Simulation summary

LuInGa$_{2}$O$_{6}$ [P-3m1] was studied in DFT (PBE), where its K$_{0}$ equals 167 GPa.

Measurements on InP (cubic, F-43m) find a bulk modulus of 71 GPa. Within GFN1-xTB (tight binding), wurtzite indium(III) phosphide [P6$_{3}$mc] is found to have a K$_{0}$ of 68 GPa.

Within GFN1-xTB (tight binding), Sn3Ge7 [R3m] is found to have a K$_{0}$ of 65 GPa.

GaAl$_{3}$B$_{2}$P$_{6}$ [Cm] was studied in PET-MAD-S 1.6 (machine-learned potential), where its K$_{0}$ equals 98 GPa.

Sn$_{4}$Se$_{3}$S [Pm-3m] was studied in DFT (PBE), where its K$_{0}$ equals 51 GPa.

Within SevenNet-l3i5 (machine-learned potential), TiAlAs$_{2}$ [P-4m2] is found to have a K$_{0}$ of 69 GPa.

FeCoPdNi [Pmm2] was studied in EAM (force field), where its K$_{0}$ equals 160 GPa.

Within MACE-MPA-0 (machine-learned potential), ordered Al0.5In0.5GaO3 [P-3m1] is found to have a K$_{0}$ of 175 GPa.

Experiment gives SiO2 (P42/mnm) a bulk modulus of 306 GPa (stishovite, 300 K). Within PET-MAD-S 1.6 (machine-learned potential), stishovite (silicon dioxide) is found to have a K$_{0}$ of 289 GPa.

Within MACE-MPA-0 (machine-learned potential), B2 FeRh [Pm-3m] is found to have a K$_{0}$ of 198 GPa.

Na$_{6}$PBi [P-6m2] was studied in PET-MAD-S 1.6 (machine-learned potential), where its K$_{0}$ equals 21 GPa.

InGaAs$_{2}$ [P3m1] (using the InGaSb$_{2}$ cell parameters) was studied in PET-OMAD-S (machine-learned potential), where its K$_{0}$ equals 19 GPa.

Al$_{2}$AsSb [Cm] was studied in PET-OMat-S (machine-learned potential), where its K$_{0}$ equals 56 GPa.

In the lab, ZnSe (F-43m) shows a bulk modulus of 62.4 GPa. Within PBE+D3(BJ), zinc-blende ZnSe [F-43m] is found to have a K$_{0}$ of 63 GPa.

In experiments on Mg2Ge (Fm-3m), the bulk modulus is 54.6 GPa (Voigt average from measured stiffnesses). cubic magnesium germanide was studied in DFT (PBEsol), where its K$_{0}$ equals 53 GPa.

In experiments on WS2 (P63/mmc), the bulk modulus is 61 GPa. Within PBE+D3(BJ), rhombohedral tungsten disulphide is found to have a K$_{0}$ of 66 GPa.

Within MACE-MPA-0 (machine-learned potential), CsCl-type ruthenium monosilicide is found to have a K$_{0}$ of 308 GPa.

In experiments on Nb (Im-3m), the bulk modulus is 170 GPa (bcc). Nb [Im-3m] was studied in WC, where its K$_{0}$ equals 180 GPa.

Al$_{3}$PAs$_{2}$ [Imm2] was studied in PET-OMat-S (machine-learned potential), where its K$_{0}$ equals 72 GPa.

In$_{2}$TeSe [R3m] was studied in DFT-LDA, where its K$_{0}$ equals 31 GPa.

Experimentally, AlN (P63mc) has a bulk modulus of 202 GPa (wurtzite). Within MACE-MPA-0 (machine-learned potential), 2H-aluminum nitride is found to have a K$_{0}$ of 176 GPa.

rock-salt ScP [Fm-3m] was studied in optB88-vdW, where its K$_{0}$ equals 104 GPa.

Within SevenNet-l3i5+D3(BJ) (machine-learned potential), Sn$_{2}$Se$_{3}$S [Cm] is found to have a K$_{0}$ of 30 GPa.

Within MACE-MPA-0 (machine-learned potential), Mn$_{2}$Co$_{3}$Ni$_{3}$ [P-4m2] is found to have a K$_{0}$ of 178 GPa.

Experiment gives Bi (R-3m) a bulk modulus of 31.5 GPa (298 K, isothermal). simple cubic bismuth was studied in SCAN, where its K$_{0}$ equals 54 GPa.

MnCoNi2 [Pmmm] was studied in SevenNet-l3i5 (machine-learned potential), where its K$_{0}$ equals 162 GPa.

BaSr$_{3}$F$_{8}$ [Pm-3m] was studied in DFT (PBE), where its K$_{0}$ equals 61 GPa.

Measurements on BPO4 (I-4) find a bulk modulus of 56 GPa (powder, high-pressure X-ray diffraction). Within DFT (PBEsol), cristobalite-like boron phosphate is found to have a K$_{0}$ of 65 GPa.

AlSc4InN6 [C2/m] was studied in PET-OMAD-S (machine-learned potential), where its K$_{0}$ equals 207 GPa.

Within DFT (PBE), L1₀-ordered AuAg is found to have a K$_{0}$ of 115 GPa.

CuGaAl [F-43m] was studied in SevenNet-l3i5 (machine-learned potential), where its K$_{0}$ equals 90 GPa.

fluorite-type LuH2 [Fm-3m] was studied in r2SCAN meta-GGA, where its K$_{0}$ equals 100 GPa.